Calculated properties

r²SCAN+U gives SrMgVF₆ (space group #163) a n(V 3d) per atom summed over filled states of 3.4, a V 3d-band center vs. VBM (occupied states) of -0.74 eV, a n(F 2p) per atom summed over filled states of 5.8 and a F 2p-band center vs. VBM (occupied states) of -6.21 eV.
r²SCAN+rVV10 gives C6H8FeN10O2S2 (space group C2/c) an O–H nearest-neighbor distance of 0.98 Å, a C–H nearest-neighbor distance of 1.08 Å, a C–N nearest-neighbor distance of 1.18 Å, a first-neighbor distance r(N–N) of 1.27 Å, a C–S nearest-neighbor distance of 1.61 Å and a Fe–N nearest-neighbor distance of 2.02 Å.
DFT-r2SCAN gives TaMn₂ (space group #227) a V/N of 13.8 A^3/atom. Experiment gives TaMn2 (P63/mmc) a volume of 13.26 Å³/atom (diffraction).
DFT-r2SCAN predicts that Bi14WO24 (space group P1) has an electron effective mass at 17° from the normal to the ab plane of 0.86 m_e, an effective electron mass at 21° to the [11̄0] direction of 1.1 m_e and an effective electron mass at 13° to the [110] direction of 2.1 m_e.
DFT-r2SCAN predicts that TaP₃ (space group #44) has a first-neighbor distance r(P–P) of 2.15 Å and a Ta–P nearest-neighbor distance of 2.53 Å.
r²SCAN+rVV10 gives C₁₃H₈BrClFNO (space group #2) a me* of 6.60 m_e.
DFT-HSE06 gives Cu₂TaF₈ (space group #164) a computed band-gap energy of 0.00 eV.
DFT-r2SCAN gives LiYbAs (space group #62) a maximum ρλ over the transport axes of 403 ×10⁻¹⁶ Ω m².
r²SCAN+U gives Cu2MnO4 (space group I41/amd) a mean Bader effective charge QB of Cu of 1.27 e, a mean Bader effective charge QB of Mn of 1.65 e and a mean Bader effective charge QB of O of -1.05 e.
DFT-HSE06 gives TiPdPb (space group #216) a computed band-gap energy of 0.59 eV.
r²SCAN+rVV10 predicts that YAuS₂ (space group #166) has an Au–S nearest-neighbor distance of 2.28 Å and an Y–S nearest-neighbor distance of 2.73 Å.
r²SCAN+U+rVV10 gives RbAgFeCl5 (space group C2/c) an energy above the hull (EAH) of 36 meV/atom and a ρ_calc of 3.12 g/cm³.
DFT-r2SCAN gives Zr₅AlSn₃ (space group #193) an electric field gradient Vzz at Al of 0.67 ×10²¹ V/m², a quadrupole asymmetry parameter for aluminum of 0.00, an Al NQCC (absolute value) of 2.36 MHz, a frequency of the uppermost Al NQR line of 0.708 MHz, an electric field gradient Vzz at Sn of -9.17 ×10²¹ V/m² and a quadrupole asymmetry parameter for tin of 0.52.
DFT-HSE06 predicts that RaAc₂PdO₅ (space group #127) has a computed band-gap energy of 4.24 eV.
r²SCAN+rVV10 gives HgPuI₃ (space group #2) an abs(m_spin) on Pu (SOC) of 4.75 μ_B.
r²SCAN + spin-orbit coupling gives C₁₆H₁₆N₄O₆S₂ (space group #2) an energy separation of the spin-split valence bands of 0.00 meV, a VB spin-splitting coefficient α of 0.00 eV Å, a magnitude of the conduction-band spin splitting of 0.00 meV and a k-linear conduction-band spin-splitting coefficient of 0.00 eV Å.
r²SCAN+rVV10 gives BaHgI₄ (space group #141) an energy above the hull (EAH) of 83 meV/atom, a crystal binding energy relative to isolated atoms of 2.59 eV atom⁻¹, a ρ_calc of 4.75 g/cm³ and a DFT+SOC formation energy of -1.121 eV atom⁻¹.
r²SCAN+rVV10 gives C₉H₄N₃OSTl (space group #14) an energy above the hull (EAH) of 364 meV/atom, a crystal binding energy relative to isolated atoms of 5.25 eV atom⁻¹, a ρ_calc of 2.84 g/cm³ and a DFT+SOC formation energy of 0.095 eV atom⁻¹.
r²SCAN+rVV10 gives Rb₄AuHCl₂ (space group #10) an electric field gradient Vzz at H of -0.009 ×10²¹ V/m², a quadrupole asymmetry parameter for hydrogen of 0.39, a H NQCC (absolute value) of 0.0006 MHz and a frequency of the uppermost H NQR line of 0.0005 MHz.
r²SCAN+U predicts that LiBaPuBr6 (space group P-31c) has a Pu magnetic moment of 4.81 μ_B.
DFT-r2SCAN predicts that La₅RuSn₃ (space group #193) has a density of states at the Fermi level of 0.74 per eV per atom.
r²SCAN+rVV10 predicts that C₂₈H₂₈CoN₂O₁₂ (space group #2) has a C45 of 6.6 GPa, a C46 of -9.2 GPa and a C56 of -3.5 GPa.
DFT-r2SCAN gives Mg₂Rh₃O₈ (space group #12) an electric field gradient Vzz at Mg of 1.02 ×10²¹ V/m², a quadrupole asymmetry parameter for magnesium of 0.74, a Mg NQCC (absolute value) of 4.91 MHz and a frequency of the uppermost Mg NQR line of 1.36 MHz.
r²SCAN+rVV10 predicts that C7H6Br2N4Zn (space group P21/c) has a n(Zn 3d) per atom summed over filled states of 10, a Zn 3d-band center vs. VBM (occupied states) of -5.06 eV, a n(C 2p) per atom summed over filled states of 2.7, a C 2p-band center vs. VBM (occupied states) of -5.42 eV, a n(N 2p) per atom summed over filled states of 3.4 and a N 2p-band center vs. VBM (occupied states) of -4.85 eV.